compound, symmetry, system, theory, remark, electron affinity [eV], experimental value
Se8Sn3Zr, -, two-dimensional structure, HSE06, -, 5.74, -
WS2, -, "sheet, under -2% of biaxial strain in its plane", RPBE, -, 3.58, -
zinc-blende CdS, F-43m, "(110) surface, 6.2 Å film", HSE06@PBE, -, 3.90, "CdS (P63mc): electron affinity 4.8 eV (single crystal, photoemission)"
As2CaZn2, "P-3m1, #164", "(11-20) facet, 8.4 Å thick film", PBE, -, 3.28, -
ordered W0.5Mo0.5Te2, -, two-dimensional structure, r2SCAN, -, 3.76, -
rock salt ITl, -, "(001) facet, 3.6 Å thick film", SCAN, -, 2.57, ITl (Cmcm): electron affinity 3 eV
ordered Sn0.25Ge0.75Se, "P2_1/m, #11", "two-dimensional structure, 1 layer thick", LDA, doubtful, 3.66, -
O6PbSrTiZr, "I-4, #82", "(100) facet, 11.4 Å thick film", revPBE, -, 2.98, -
ordered AlP0.25As0.5Sb0.25, -, "thin film exposing the (11-20) face, thickness t ≈ 8 Å (ordered-cell indices)", PBE, -, 4.20, -
ordered Sc0.5In0.5N, "I4_1/amd, #141", "(001) facet, 9.1 Å thick film", PBEsol, -, 3.62, -
GaAl2NAs2, Imm2, "(100) surface, 7.6 Å film", LDA, -, 4.00, -
AgTaS3, Cmcm, "(110) surface, 6.5 Å film", PBEsol, -, 5.06, -
HInO2, "Pmn2_1, #31", "(100) facet, 8.3 Å thick film", r2SCAN, -, 4.41, -
In2GaAl2P5, R3m, "(11-20) surface, 4.0 Å film", r2SCAN, -, 3.59, -
AuPS4, "I-4, #82", "(100) facet, 16.4 Å thick film", r2SCAN, -, 5.57, -
ordered W0.5Mo0.5S2, "Pmma, #51", "two-dimensional structure, 1 layer thick", LDA, -, 4.32, -
low quartz (O2Si), -, "(0001) facet, 9.1 Å thick film", HSE06@PBE, -, 4.11, "O2Si (amorphous): electron affinity 0.9 eV (300 K, approximate)"
OSn, "Pmn2_1, #31", "two-dimensional structure, 4-layer stack", PBE+D3(BJ), -, 3.36, "OSn (P4/nmm): electron affinity 3.8 eV (printed film about 4 nm thick, UPS)"
Sn5SSe4, R-3m, "(11-20) surface, 4.2 Å film", PBE, -, 3.57, -
BaBiClO2, "Cmcm, #63", "(100) facet, 5.8 Å thick film", PBE, -, 3.71, -
monoclinic ClKO3, -, "(010) facet, 11.2 Å thick film", BLYP, -, 1.33, -
InN4Sc2Y, "I-4m2, #119", "(100) facet, 6.9 Å thick film", PBEsol, -, 2.90, -
ilmenite MgO3Sn, -, "(0001) facet, 18.8 Å thick film", PBE+D3(BJ), -, 3.24, -
AgBP2S6, "C2, #5", "two-dimensional structure, 2-layer stack", PW91, -, 4.50, -